Hf2TiVO8 in P2, +1.2% uniaxial strain along [010] / DFT-PBEsol / cell volume per atom: 12.4 Å³ per atom
Ti2PtNiSi2 in No. 31, (010) in-plane biaxial strain of -1.5% / DFT-PBEsol / electronic density of states near the Fermi level (within about 0.4 eV): 0.445 states/eV per atom / ΔE vs. the undeformed cell: 7.493 meV per atom / half-trace of the in-plane stress tensor (compression negative): -5.764 GPa
InGaAl2O6 in No. 146, -0.8% uniaxial strain parallel to [0001] / DFT-PBE / cell volume per atom: 10.1 Å³ per atom
A15 V3Ge in Pm-3n / AM05 / cell volume per atom: 13.0 Å³ per atom; vs lab value: volume 13.61 Å³/atom (diffraction)
SbFeO2F2 in C2/c, +2% biaxial strain in the (100) plane / DFT (LDA) (remark: doubtful) / electron effective mass m*: 5.93 m0
GaN in No. 194 / rev-vdW-DF2 / cell volume per atom: 15.8 Å³ per atom; vs lab value: GaN (P63mc): volume 11.52 Å³/atom (diffraction)
FeCoF4 in Cmmm, -1.6% uniaxial strain along [010] / SevenNet-0 (machine-learned potential) (remark: without LO-TO splitting) / highest-frequency Γ mode without LO–TO splitting: 458 cm-1
Ta6FeNi in No. 200 / SevenNet-l3i5 (machine-learned potential) / polycrystalline P-wave velocity: 4.509 km/s / shear sound speed (polycrystalline): 2.114 km/s / θD from elastic constants: 276.7 K